DFT results

As measured, SrZnO2 (Pnma) has a band gap of 3.95 eV (nanostructure, optical absorption edge). We ran GGA-PBEsol on rhombohedral strontium zincate in No. 166 ((10-10) biaxial strain, ε = -2%) and found that its calculated minimum direct band gap is 3.069 eV.
We ran TPSSh on Ca6SnO8 in Fm-3m and found that its calculated minimum direct band gap is 4.463 eV.
We ran PBEsol+D3(BJ)-ATM on Al2Se5 in I4/m (+0.5% biaxial strain in the (001) plane) and found that its calculated minimum direct band gap is 1.904 eV.
We ran CAM-B3LYP on monoclinic TlGaCl2F4 in No. 12 and found that its calculated minimum direct band gap is 5.656 eV.
When CuAgIn2Se2Te2 in P1 (+2.25% shear strain between [010] and [100]) is calculated with TPSSh, the calculated minimum direct band gap is 0.614 eV.
We ran GW (G0W0@r2SCAN) on tetragonal indium orthovanadate in No. 88 and found that its calculated minimum direct band gap is 3.302 eV.
When rhombohedral MgHg2ZnSe4 in No. 160 (ε = +2.4% along [0001], all other strain components zero) is calculated with HISS+SOC, the calculated minimum direct band gap is 1.087 eV, the strain-induced change in total energy is 4.531 meV per atom and the uniaxial stress σ (positive in tension) is 2.270 GPa.
We ran GGA-PBEsol on monoclinic Cs2Cd2SPo2 in No. 12 (+2% uniaxial strain parallel to [001]) and found that its calculated minimum direct band gap is 1.012 eV.